First-principles data

- BaSr2Te3 (C2/c): HSE12s average volume per atom 39.6 Å³ per atom
- La2Sb (P4/nmm, #129): GGA-PBEsol average volume per atom 31.7 Å³ per atom [observed: La2Sb (I4/mmm): volume = 32.32 Å³/atom (diffraction)]
- cubic CaAuBi: PET-OMAD-S (machine-learned potential) average volume per atom 26.7 Å³ per atom [observed: volume = 26.80 Å³/atom (diffraction)]
- Sc6RuP2 (P-62m): r2SCAN+rVV10+SOC average volume per atom 19.1 Å³ per atom